Calculated properties

Gd7RuI12 (R-3) by r2SCAN+rVV10 -> net magnetic moment μ 0.00 μB per atom
TcCl4 (Pbca) by r2SCAN+rVV10 -> net magnetic moment μ 0.00 μB per atom
Co2RhAl3 (#123) by DFT (r2SCAN) -> net magnetic moment μ 0.00 μB per atom
KCeSiS4 (#11) by r2SCAN+rVV10 -> net magnetic moment μ 0.14 μB per atom
CoRuRh6 (#123) by DFT (r2SCAN) -> net magnetic moment μ 0.00 μB per atom
MoPd5Au2 (#139) by DFT (r2SCAN) -> net magnetic moment μ 0.00 μB per atom
SrV4O10 (Cm) by r2SCAN+U -> net magnetic moment μ 0.13 μB per atom
Co3Al (#59) by DFT (r2SCAN) -> net magnetic moment μ 1.17 μB per atom
manganese(III) arsenate (MnAsO4) (#9) by r2SCAN+U -> net magnetic moment μ 0.67 μB per atom
lutetium nickelate (LuNiO3) (#14) by r2SCAN+U -> net magnetic moment μ 0.20 μB per atom
Ag2MgZr2F14 (C2/m) by DFT (r2SCAN) -> net magnetic moment μ 0.00 μB per atom
Li6PaO6 (#166) by DFT (r2SCAN) -> net magnetic moment μ 0.08 μB per atom
Ca2Ag3F8 (C2/m) by DFT (r2SCAN) -> net magnetic moment μ 0.08 μB per atom
Cs2AgPuBr6 (#12) by r2SCAN+U -> net magnetic moment μ 0.50 μB per atom
BaMn2Ru4O11 (#15) by r2SCAN+U -> net magnetic moment μ 0.11 μB per atom
Rb2PaPuSe4 (#10) by r2SCAN+rVV10 -> net magnetic moment μ 0.88 μB per atom
Cu6GaO8Cl (Fm-3m) by DFT (r2SCAN) -> net magnetic moment μ 0.00 μB per atom
Hf6PdSn (#200) by DFT (r2SCAN) -> net magnetic moment μ 0.04 μB per atom
K2OsCl4F2 (#139) by r2SCAN+rVV10 -> net magnetic moment μ 0.00 μB per atom
Co5Pt (#123) by DFT (r2SCAN) -> net magnetic moment μ 1.64 μB per atom
NaCr(CO3)2 (#148) by r2SCAN+U -> net magnetic moment μ 0.30 μB per atom
Mn2FeGa (Fm-3m) by DFT (r2SCAN) -> net magnetic moment μ 0.00 μB per atom; vs lab value: Mn2FeGa (tetragonal Heusler (D0_22-type), I4/mmm): saturation moment per atom 0.1775 μB (5 K, magnetometry)
Cu2FeGeTe4 (#121) by r2SCAN+rVV10 -> net magnetic moment μ 0.00 μB per atom
CsGeVCl6 (#149) by r2SCAN+U+rVV10 -> net magnetic moment μ 0.22 μB per atom
HfV2 (#194) by DFT (r2SCAN) -> net magnetic moment μ 0.00 μB per atom
FePd4In (#12) by DFT (r2SCAN) -> net magnetic moment μ 0.63 μB per atom
Rb2CeCuF8 (P-1) by DFT (r2SCAN) -> net magnetic moment μ 0.08 μB per atom
Ba5Ag2Zn (I4/mcm) by DFT (r2SCAN) -> net magnetic moment μ 0.02 μB per atom
Sc8IrIn2 (#71) by DFT (r2SCAN) -> net magnetic moment μ 0.36 μB per atom
Cs2TlCrI6 (#225) by r2SCAN+U+rVV10 -> net magnetic moment μ 0.00 μB per atom
Ag6RuF12 (#148) by DFT (r2SCAN) -> net magnetic moment μ 0.00 μB per atom
CuAuO2 (#12) by DFT (r2SCAN) -> net magnetic moment μ 0.07 μB per atom